Simulation summary

Pt8NiPd (P4/m), +1.6% biaxial strain in the (001) plane, other dimensions held by EAM (force field) → energy relative to the unstrained cell 13.22 meV/atom, mean in-plane stress, positive in tension 8.687 GPa
Sr6TiO8 (Fm-3m) by revTPSS (remark: doubtful: it includes the strain energy of another functional's geometry) → energy of formation -2.86 eV/atom
Bi2Te2Se (Cm) by HSE06+D3(BJ) (remark: doubtful: it includes the strain energy of another functional's geometry) → energy of mixing from Bi2Te3 and Bi2Se3 in the R-3m structure 13.67 meV/atom
NbV2Mo3 (C2/m) by r²SCAN → mean distance from the Mo site to its 12 nearest neighbours 2.839 Å
MoPt2Ni (P4/mmm) by LDA → energy of formation -0.25 eV/atom
φ-AgIn2 by HISS → volume 22.4 Å³/atom; vs experimental value: volume 22.17 Å³/atom (diffraction)
thorium nitride chloride (ThNCl) (P4/nmm) by TASK → computed band gap 3.51 eV; vs experimental value: band gap 3.79 eV (UV-vis diffuse reflectance)
HfNb2WP4 (Pmm2) by HSE06 → density of states within about 0.2 eV of the Fermi level 0.196 states/eV per atom
NiAs-type TiSe (P63/mmc), -1% biaxial strain in the (11-20) plane by HISS → volume 16.5 Å³/atom; vs experimental value: unstrained TiSe (P63/mmc): volume 17.06 Å³/atom (diffraction)
Ba4ZnO5 (I4) by LDA → computed smallest direct gap 2.273 eV
ordered BeCd0.5Zn0.5S2 (P3m1) by r²SCAN → hole mass (harmonic mean over directions) 0.651 m_e
YPd2Ga (P63/mmc), at 9 GPa by CHGNet 0.3.0 (machine-learned potential) (remark: without LO-TO splitting) → top optical phonon 159 cm-1
Mn2CoGe (F-43m) by HISS (remark: doubtful: the run may have ended in a false, metastable or unconverged electronic or spin state) → net moment 2.27 μB/atom; vs experimental value: saturation moment per atom 0.7475 μB (polycrystal, 5 K, SQUID)
TaAl (Cmmm) by r²SCAN → phonon-limited resistivity at 300 K 9.4 μΩ cm; vs experimental value: TaAl (phase not stated): resistivity 27 μΩ cm
Mg2PbS3 (P-3m1), -1% biaxial strain in the (0001) plane by PET-OMAD-S (machine-learned potential) → energy relative to the unstrained cell 1.619 meV/atom, mean in-plane stress, positive in tension -1.300 GPa
Ge2SiC (Pmm2), +3% biaxial strain in the (001) plane by HSE06 → computed band gap 0.00 eV
ZnCd2Te3 (Cmc21) by r²SCAN → hole mass (harmonic mean over directions) 0.259 m_e, highest zone-centre vibration of the computed cell 171.4 cm⁻¹, energy of mixing from ZnTe and CdTe in the P63mc structure 2.613 meV/atom
Ba2SrCa (F-43m) by HSE06 → energy of formation 0.02 eV/atom
ordered YAl0.5In0.5Br4 (P-1) by LDA → volume 31.3 Å³/atom
Ta2MnFeRu4 (I4/mmm) by LDA → net moment 0.92 μB/atom
L12 TaIr3, at 8 GPa by HISS → density of states within about 0.2 eV of the Fermi level 0.185 states/eV per atom, mean Fermi velocity 8.991 10⁵ m/s
CsHSe (Ama2) by r²SCAN → transverse speed of sound in a polycrystal 1.150 km/s, elastic Debye temperature 118.5 K
ordered Mg0.75Zn0.25Se0.5Te0.5 (Amm2) by GGA-PBEsol → computed band gap 1.34 eV
MgP2 (Pna2_1), on the lattice of HgP2 by GGA-PBEsol → computed smallest direct gap 1.510 eV
wurtzite CdSe (P63mc), +3.38% shear strain between [1-100] and [0001] by r²SCAN → lowest optical phonon at the zone centre (negative if imaginary) 33.96 cm⁻¹, lattice thermal conductivity across the c axis at 300 K 7.215 W/(m K), lattice thermal conductivity along the c axis at 300 K 7.407 W/(m K); vs experimental value: CdSe (hexagonal, P63mc): thermal conductivity 6.9 W/(m K) (single crystal, along c, undoped); unstrained CdSe (hexagonal, point group 6mm, P63mc): thermal conductivity 6.2 W/(m K) (single crystal, in the basal plane, 293 K)
Fe3GaSi2 (P6/mmm), -0.8% biaxial strain in the (0001) plane by AM05 → density of states within about 0.4 eV of the Fermi level 0.523 states/eV per atom, largest spin moment on one atom 1.536 μB
hexagonal gallium sesquisulfide (P6_1) by GGA-PBEsol → static permittivity 10.4; vs experimental value: Ga2S3 (γ, F-43m): static permittivity 7.5 (298 K, infrared reflectivity)
Ta2NbN3 (P-62c) by GGA-PBEsol → volume 11.2 Å³/atom
La6Cu3Ni (Amm2) by r2SCAN+SOC → density of states within about 0.2 eV of the Fermi level 0.958 states/eV per atom
MgCd2Zn3Te6 (Cm) by HSE06 → computed band gap 1.84 eV
CeIrPt (Imma) by LDA → density of states within about 0.2 eV of the Fermi level 1.515 states/eV per atom
HfSn2 (Cmcm), -1.5% biaxial strain in the (001) plane by r²SCAN → computed band gap 0.00 eV